{"formula": "YZrPt4", "sg": "F-43m", "case": "at 10 GPa", "xc": "optB86b-vdW", "cell volume per atom [Å³/atom]": 17.2}
{"formula": "N1 Ti1", "case": "pressure: 12 GPa", "xc": "GFN1-xTB (tight binding)", "cell volume per atom [Å³/atom]": 8.8, "measured": "N1 Ti1 (Fm-3m) at ambient pressure: volume 9.49 Å³/atom (diffraction)"}
{"formula": "Ge2 Hf1 Mn6 Sn4", "sg": "P6/mmm, hexagonal", "xc": "GGA-PBE", "cell volume per atom [Å³/atom]": 16.1}
{"formula": "Ag6 Y1 Zr1", "sg": "R-3m, rhombohedral", "xc": "SevenNet-l3i5 (machine-learned potential)", "cell volume per atom [Å³/atom]": 19.9}
{"formula": "ordered Ta0.5Nb0.5As0.5P0.5", "sg": "Imm2, orthorhombic", "case": "-3% (010) biaxial strain", "xc": "PET-OMat-S (machine-learned potential)", "cell volume per atom [Å³/atom]": 16.4}
{"formula": "Sr2ZrNbO6", "sg": "P4/mmm", "xc": "SevenNet-0 (machine-learned potential)", "cell volume per atom [Å³/atom]": 14.2}
{"formula": "O5 Ta2", "sg": "Pmm2, orthorhombic", "xc": "GGA-PBE", "cell volume per atom [Å³/atom]": 12.8, "measured": "O5 Ta2 (Pmmm): volume 12.73 Å³/atom (diffraction)"}
{"formula": "AlH3", "sg": "R-3c", "case": "-2.4% biaxial strain in the (0001) plane", "xc": "GGA-PBE", "remark": "doubtful", "cell volume per atom [Å³/atom]": 8.3, "measured": "unstrained AlH3 (Pnnm): volume 9.52 Å³/atom (293 K, diffraction)"}
{"formula": "Ga3 Li1", "sg": "Pm-3m, cubic", "case": "-2.4% (111) biaxial strain", "xc": "PET-OMAD-S (machine-learned potential)", "cell volume per atom [Å³/atom]": 15.6}
{"formula": "Co3NiSi4", "sg": "R3", "xc": "GFN1-xTB (tight binding)", "cell volume per atom [Å³/atom]": 11.7}
{"formula": "NbCl5", "sg": "P21/c", "xc": "PBE+D3(BJ)", "cell volume per atom [Å³/atom]": 29.6, "measured": "volume 26.72 Å³/atom (diffraction)"}
{"formula": "Co1 Ni1 Ru2 Si8", "sg": "R3m, rhombohedral", "xc": "MACE-MPA-0 (machine-learned potential)", "cell volume per atom [Å³/atom]": 14.2}
{"formula": "Hf1 Pt1 S4", "sg": "P2/m, monoclinic", "xc": "rev-vdW-DF2", "cell volume per atom [Å³/atom]": 20.4}
{"formula": "ordered CdAl0.5In1.5O4", "sg": "R-3m, rhombohedral", "case": "+2.4% (0001) biaxial strain", "xc": "PET-MAD-S 1.6 (machine-learned potential)", "cell volume per atom [Å³/atom]": 13.3}
{"formula": "ordered Ta0.5Nb0.5C", "sg": "Fd-3m, cubic", "xc": "PET-MAD-S 1.6 (machine-learned potential)", "cell volume per atom [Å³/atom]": 11.2}
{"formula": "Al1 Pt1", "sg": "R-3m, rhombohedral", "xc": "GGA-PBEsol", "cell volume per atom [Å³/atom]": 14.7}
{"formula": "rhombohedral Sb", "case": "uniaxial strain ∥ [11-20]: +1.5%", "xc": "GGA-PBE", "cell volume per atom [Å³/atom]": 31.9, "measured": "unstrained Sb (R-3m): volume 30.20 Å³/atom (diffraction)"}
{"formula": "Ba1 O6 Pb1 Zr2", "sg": "P4/mmm, tetragonal", "xc": "LDA", "cell volume per atom [Å³/atom]": 14.2}
{"formula": "Al1 B3 N2 P2", "sg": "P-6m2, hexagonal", "xc": "GFN1-xTB (tight binding)", "cell volume per atom [Å³/atom]": 13.2}
{"formula": "Au3 Ge3 In2 Pd2", "sg": "P2/m, monoclinic", "xc": "PET-OMat-S (machine-learned potential)", "cell volume per atom [Å³/atom]": 19.7}
{"formula": "ordered Sn0.25Ge0.625Si0.125", "sg": "Fmm2, orthorhombic", "xc": "SevenNet-l3i5+D3(BJ) (machine-learned potential)", "cell volume per atom [Å³/atom]": 25.0}
{"formula": "Ba1 K2 Si4", "sg": "Ima2, orthorhombic", "case": "uniaxial strain ∥ [010]: +2.4%", "xc": "GGA-PBE", "cell volume per atom [Å³/atom]": 31.1}
{"formula": "Ga1 In2 P3", "sg": "P3m1, trigonal", "xc": "GFN1-xTB (tight binding)", "cell volume per atom [Å³/atom]": 24.9}
{"formula": "ThSbTe", "sg": "P4/nmm", "case": "-2% biaxial strain in the (100) plane", "xc": "GGA-PBEsol", "cell volume per atom [Å³/atom]": 28.4}